Simulation summary

rev-vdW-DF2 run on rhombohedral magnesium germanium nitride (MgGeN₂) (space group R3̄m) finished: electron effective mass = 0.39 electron masses
r²SCAN run on VAlN2 (space group P-4m2) finished: computed band gap = 0.0 eV
PET-OMAD-S (machine-learned potential) run on L12 ScGa3 (space group Pm-3m) finished: volume = 17 Å³ per atom; vs observed: volume 17.17 Å³/atom (diffraction)
GGA-PBEsol run on AlBNAs (space group R3m), -1% uniaxial strain along [0001] finished: shear modulus (Hill average) = 104.5 GPa, Young's modulus (Hill average) = 256.6 GPa, elastic constant C11 = 340.6 GPa, elastic constant C12 = 73.36 GPa, elastic constant C13 = 56.20 GPa